First-principles data

NiPd2O4 in Cmmm by hybrid DFT (HSE06) (remark: doubtful: it relaxed to a cell whose proportions differ from the given one's by over 8%) → density of states within about 0.4 eV of the Fermi energy 0.377 states/eV per atom, highest Γ-point phonon frequency of the simulation cell 599.0 cm^-1, excess enthalpy over a mechanical mixture of Cmmm Ni3O4 and Cmmm Pd3O4 -32.90 meV/atom
Au5Ni in P4/mmm, keeping the Pt5Ni lattice by hybrid DFT (HSE06) → lowest optical phonon frequency at Γ (imaginary shown as negative) 54.45 cm^-1
W2S3Te in P3m1, -1% uniaxial strain along [11-20] by rVV10 (remark: without LO-TO splitting) → top zone-centre optical mode 402 cm^-1
MgCdS2 in P3m1, ε_[1-100] = -1%, uniaxial by DFT (PBEsol) → E(ε) − E(0) 0.372 meV/atom, uniaxial stress (tension positive) -0.482 GPa
ScRuCoIn in F-43m by DFT (r2SCAN) (remark: without LO-TO splitting) → top zone-centre optical mode 231 cm^-1
HfZrN2 in P-3m1 by DFT (r2SCAN) → formation enthalpy -1.89 eV per atom
MgScZr in P4/nmm by MACE-MPA-0 (machine-learned potential) → lowest optical phonon frequency at Γ (imaginary shown as negative) 65.75 cm^-1
ZnSe in R3m, biaxial ε∥ = -1%, (0001) plane by DFT (PBEsol) → lowest optical phonon frequency at Γ (imaginary shown as negative) 42.20 cm^-1
PdNi2Ga in P4/mmm by WC → magnetic moment 0.19 μB per atom
NbVRuC in P-6m2 by hybrid DFT (HSE06) → formation enthalpy -0.44 eV per atom
Hg2GeTe4 in I-42m by SCAN0 → computed bandgap energy 1.72 eV; vs experimental value: Hg2GeTe4 (I-4): band gap 0.4 eV (polycrystal, Goldsmid-Sharp estimate from the measured Seebeck maximum)
rock-salt HfN in Fm-3m, under +3.6% shear between [110] and [001] by PET-OMAD-S (machine-learned potential) → lowest optical phonon frequency at Γ (imaginary shown as negative) 504.9 cm^-1